Calculated properties

Within r²SCAN+rVV10, AsSbSeTe2 (space group R3m) (remark: doubtful) is found to have a directional harmonic mean hole mass ⟨1/mh*⟩⁻¹ of 0.378 m0. Within PET-MAD-S 1.6 (machine-learned potential), tetragonal LiPbN (space group #131) is found to have a V/N of 16.9 Å^3/atom. Within PBEsol, an ultrathin sheet of GeSe (germanium selenide) (+6% uniaxial strain along a shortest lattice vector) is found to have an a-axis length of 4.180 Å, a cell length b of 3.926 Å, an average nearest-neighbor distance of 2.482 Å, a z_max − z_min of the atomic positions of 2.631 Å, a minimum first-shell coordination distance d_min of Se of 2.482 Å and a longest Se bond length in the first coordination shell of 2.744 Å. Within RPBE, trigonal InAl5N6 (space group #156) is found to have an average electron effective mass of 0.41 m0. Within r2SCAN, monoclinic Ga4PAs3 (space group #7) is found to have a directional harmonic mean hole mass ⟨1/mh*⟩⁻¹ of 0.154 m0. Si2GeO6 (space group C2) was studied in rigid-ion Morse (force field), where its V/N equals 13.7 Å^3/atom. Within PBEsol, orthorhombic YSc4N5 (space group #71) (+1.6% biaxial strain in the (001) plane, other dimensions held) is found to have an E(ε) − E(0) of 8.806 meV/atom and an average in-plane stress (σxx + σyy)/2 (tensile > 0) of 7.474 GPa. Within rev-vdW-DF2, beta-zirconium nitride iodide (-1.5% biaxial strain in the (0001) plane) is found to have an average electron effective mass of 0.86 m0. trigonal MgGeZnO3 (space group #156) (on the lattice of MgCdZnO3) was studied in PBEsol (remark: without LO-TO splitting), where its ω_max(Γ) equals 529 1/cm. Within EAM (force field), tetragonal Ti4Co5Ni (space group #123) (+1.6% uniaxial strain along [100]) is found to have an E(ε) − E(0) of 0.278 meV/atom and a uniaxial stress σ (positive in tension) of 0.379 GPa. LaYSb2 (space group P4/mmm) was studied in PET-MAD-S 1.6 (machine-learned potential), where its V/N equals 32.6 Å^3/atom. Within PET-MAD-S 1.6 (machine-learned potential), LuScTa2O8 (space group Cm) (-2% uniaxial strain along [100]) is found to have a V/N of 14.0 Å^3/atom. monoclinic HfPtSSe3 (space group #6) was studied in HSE06@PBE, where its theoretical minimum direct band gap equals 1.314 eV. hexagonal LiFe6P4 (space group #187) was studied in PBE, where its highest spin magnetic moment among all atomic sites equals 1.400 μ_B. Experiment gives unstrained K2HgO2 (I4/mmm) a = 3.928, c = 13.88 Å (diffraction). tetragonal K2HgO2 (space group #139) (-1% uniaxial strain along [110]) was studied in PBEsol, where its a-axis length equals 3.875 Å, its c equals 13.97 Å, its density ρ equals 4.920 g/cm^3, its average nearest-neighbor distance equals 2.242 Å, its minimum first-shell coordination distance d_min of O equals 1.981 Å and its longest O bond length in the first coordination shell equals 1.981 Å. As measured, WS2 (P63/mmc) at ambient pressure has a volume of 17.68 Å³/atom (diffraction). Within MACE-MPA-0+D3(BJ) (machine-learned potential), hexagonal WS2 (tungsten disulfide) (space group #194) (at 3 GPa) is found to have a V/N of 17.1 Å^3/atom.